iron, slab model of the (110) surface, ~10 Å thick, outermost Fe replaced by Ru by WC => near-Fermi-level density of states (DOS, window half-width ≈ 0.2 eV) 1.221 states/eV per atom, spin polarisation of the electronic states near the Fermi level 10.56 %, largest atomic spin magnetic moment 2.435 μB
TiNbSi2 in Immm, orthorhombic by DFT (PBE) => unit-cell parameter a 3.576 Å, lattice constant b 4.544 Å, lattice parameter c 7.541 Å, volumetric mass density 5.337 g/cm^3, mean nearest-neighbour (NN) spacing 2.587 Å, closest atom–atom distance 2.575 Å
Cs2CdCl2F2 in I4/mmm, tetragonal by DFT (PBE) => volume per atom 30.6 Å3/atom
LiH in Fm-3m by RPBE => volume per atom 8.5 Å3/atom; vs measured: volume 8.16 Å³/atom (diffraction)
NbW2CrP2 in P4mm, Mn substituting for Nb, 1 in 4 by PET-OMat-S (machine-learned potential) => energy of substitution 0.86 eV
ordered W0.5Mo0.5S0.5Te1.5 in P3m1, trigonal, neutral W(Te) center (site 2 of 3), 24-atom host supercell, chemical potentials taken from the elemental phases by PET-OMat-S (machine-learned potential) (remark: doubtful: it includes the strain energy of another functional's geometry) => formation energy 4.54 eV
ordered In0.5Ga0.5Se0.5Te0.5 in R3m, rhombohedral, 2D form, 1 layer thick by DFT (PBEsol) => average electron effective mass 0.14 m_0
ordered Ta0.5Nb1.5O5 in Pm, monoclinic by MACE-MPA-0 (machine-learned potential) => volume per atom 17.7 Å3/atom
HfGe2SiO8 in P2, monoclinic, neutral V(O) center (next to 1 Ge, 1 Hf and 1 Si), 24-atom host supercell by HSE03 => computed largest spacing between adjacent energy levels near the Fermi level 2.386 eV, computed HOMO-LUMO energy gap ΔE_HL 2.386 eV
LN, slab model of the (0001) surface, ~9 Å thick, outermost Li replaced by K by DFT-LDA => computed band gap E_g 3.23 eV
Ba2LaTaO6 in C2/m, monoclinic, (0 1 0) surface plane, thickness t = 6.1 Å by DFT (PBE) => mean nearest-neighbour (NN) spacing 2.151 Å, z_max − z_min of the slab's atomic positions 4.927 Å, closest atom–atom distance 1.868 Å
TiZrNTe2 in R3m, sheet, 1 layer by DFT (r2SCAN) => near-Fermi-level density of states (DOS, window half-width ≈ 0.2 eV) 0.387 states/eV per atom
SiGeN2O in P21, monoclinic by LAK (remark: doubtful: it includes the strain energy of another functional's geometry) => Si2N2O–Ge2N2O mixing energy (Cmc21 endmembers as reference) 4.284 meV per atom
Sc4AlGaN6 in C2/m, monoclinic, (0 1 0) surface plane, thickness t = 4.6 Å by r2SCAN+D3(BJ) => γ_surf 3.51 J/m^2
Be6TeS5 in Cm by DFT (PBEsol) => volumetric mass density 3.080 g/cm^3, mean nearest-neighbour (NN) spacing 2.117 Å, unit-cell parameter a 6.089 Å, lattice constant b 10.55 Å, lattice parameter c 6.084 Å, ∠(a, c) of the conventional cell 109.4 degrees
scandium aluminate in R3c, rhombohedral, (11-20) surface plane, thickness t = 7.7 Å by DFT (PBEsol) => computed band gap E_g 3.64 eV
ilmenite sodium bismuthate(V), Ag(Na) center, 1 of 6 replaced by DFT (r2SCAN) => unit-cell parameter a 5.612 Å, lattice parameter c 15.84 Å, mean dopant-site bond length (CN = 6) 2.458 Å, ΔV_atom/V_atom 0.593 %
Ba5Si3 in P4/ncc by DFT (r2SCAN) (remark: doubtful: the average over energy may be far from the value at the Fermi level itself, and can even change the other way) => near-Fermi-level density of states (DOS, window half-width ≈ 0.4 eV) 0.490 states/eV per atom
NbMn, slab model of the (010) surface, slab thickness ca. 11 Å, Miller indices {110} in the underlying cubic lattice, Fe substitution at the outermost Mn positions by DFT (PBEsol) => mean nearest-neighbour (NN) spacing 2.528 Å, vertical distance between the top and bottom atoms 9.124 Å, nearest-neighbour separation between a substitutional atom and the host film 2.467 Å
rutile hafnia by DFT (r2SCAN) => unit-cell parameter a 4.816 Å, lattice parameter c 3.206 Å, volumetric mass density 9.399 g/cm^3, mean nearest-neighbour (NN) spacing 2.078 Å, closest atom–atom distance 2.078 Å; vs measured: HfO2 (phase not stated): density 10.01 g/cm³
defect chalcopyrite mercury gallium selenide, S(Se) center, 1 of 20 replaced by DFT (PBEsol) => energy of substitution -0.14 eV
ordered Hf0.5Zr0.5PtGe in P-4m2, tetragonal by HSEsol (remark: doubtful: it includes the strain energy of another functional's geometry) => ZrPtGe–HfPtGe mixing energy (F-43m endmembers as reference) -0.390 meV per atom
tungsten phosphide in P-6m2, hexagonal, (11-20) surface plane, thickness t = 11.3 Å by DFT (PBEsol) => computed band gap E_g 0.00 eV; vs measured: bulk WP (B31, Pnma): band gap 0 eV (a metal, no gap)
Nb8CN5 in C222, orthorhombic by PW91 (remark: doubtful: it includes the strain energy of another functional's geometry) => formation energy -1.08 eV atom⁻¹